crystal & space group & system & functional & result & expt. \\
\hline
monoclinic CsH$_3$Li$_2$O$_3$ & P2$_1$/m & - & DFT-HSE06 & a 6.502 angstrom; cell parameter along the b axis 5.279 angstrom; c-axis length 6.445 angstrom & a = 6.519, b = 5.271, c = 6.401 Å (on the paper's own axes) \\
Au$_4$MgYZn$_2$ & - & (11-20) film, thickness t ≈ 9 Å & DFT-PBEsol & a 7.760 angstrom; cell parameter along the b axis 8.613 angstrom; avg. NN distance r$_{NN}$ 2.720 angstrom; height difference Δz between the highest and lowest atoms 6.915 angstrom & - \\
hexagonal Fe$_3$SiV$_2$ & P6$_3$/mmc & - & DFT-r2SCAN & a 4.656 angstrom; c-axis length 7.621 angstrom; crystal density 6.906 g/cm^3; avg. NN distance r$_{NN}$ 2.432 angstrom; min. internuclear distance 2.266 angstrom & - \\
monoclinic GaLi$_5$S$_4$ & P2$_1$/m & I replacing S (site 1 of 3), site fraction 1/16 & DFT-HSE06 & a 6.434 angstrom; cell parameter along the b axis 7.841 angstrom; c-axis length 6.910 angstrom; ⟨d$_{NN}$⟩ (dopant site, 7-fold coordination) 2.839 angstrom; relative change in mean atomic volume 4.264 % & - \\
Nb3Se2 & - & sheet & DFT-r2SCAN & a 3.408 angstrom; height difference Δz between the highest and lowest atoms 5.562 angstrom & - \\
hexagonal AlCNbZr & P6$_3$mc & Ga replacing Al, site fraction 1/8 & DFT-r2SCAN & a 3.195 angstrom; c-axis length 14.29 angstrom; ⟨d$_{NN}$⟩ (dopant site, 12-fold coordination) 3.068 angstrom; relative change in mean atomic volume -0.174 % & - \\
tetragonal ordered SrGa$_{0.5}$Al$_{3.5}$ & P$\bar{4}$m2 & - & DFT-r2SCAN & a 4.453 angstrom; c-axis length 11.14 angstrom & - \\
hexagonal AlCo$_4$La & P$\bar{6}$m2 & - & DFT-PBEsol & a 5.116 angstrom; c-axis length 3.814 angstrom & - \\
Sb4Te3 & C2/m & - & rev-vdW-DF2 & a 7.509 angstrom; cell parameter along the b axis 4.351 angstrom; c-axis length 14.03 angstrom; crystal density 6.409 g/cm^3; avg. NN distance r$_{NN}$ 3.032 angstrom; average bond length from Sb to its 3 closest atoms 2.995 angstrom & - \\
monoclinic Cd$_2$SeTe$_3$Zn$_2$ & C2 & Sb replacing Te (site 1 of 2), site fraction 1/12 & DFT-r2SCAN & a 13.83 angstrom; cell parameter along the b axis 6.225 angstrom; c-axis length 6.220 angstrom; ⟨d$_{NN}$⟩ (dopant site, 4-fold coordination) 2.688 angstrom; relative change in mean atomic volume -0.167 % & - \\
orthorhombic GeO$_2$ & Pnma & - & DFT-HSE06 & a 5.151 angstrom; cell parameter along the b axis 3.738 angstrom; c-axis length 8.010 angstrom; crystal density 4.506 g/cm^3; avg. NN distance r$_{NN}$ 1.767 angstrom; min. internuclear distance 1.736 angstrom & GeO2 (α): density 6.239 g/cm³ \\
hexagonal Mn$_3$SiTa$_2$ & P6$_3$/mmc & - & DFT-PBEsol & a 4.804 angstrom; c-axis length 7.767 angstrom; crystal density 11.87 g/cm^3; avg. NN distance r$_{NN}$ 2.495 angstrom; min. internuclear distance 2.332 angstrom & - \\
trigonal F$_6$GaInMn & P312 & - & DFT-HSE06 & a 5.463 angstrom; c-axis length 5.968 angstrom; crystal density 3.806 g/cm^3; avg. NN distance r$_{NN}$ 2.033 angstrom; min. internuclear distance 1.906 angstrom & - \\
tetragonal FLaS & P4/nmm & Br replacing F, with 6.25% bromine & DFT-HSE06 & a 4.061 angstrom; c-axis length 7.092 angstrom; ⟨d$_{NN}$⟩ (dopant site, 12-fold coordination) 3.052 angstrom; relative change in mean atomic volume 2.612 % & - \\
bcc Au & - & substitutional Nb atom, site fraction 1/32 & DFT-r2SCAN & a 3.277 angstrom; ⟨d$_{NN}$⟩ (dopant site, 8-fold coordination) 2.831 angstrom; relative change in mean atomic volume -0.087 % & - \\
Na2HSI & P-1 & - & DFT-HSE06 & a 7.183 angstrom; cell parameter along the b axis 4.528 angstrom; c-axis length 7.878 angstrom & - \\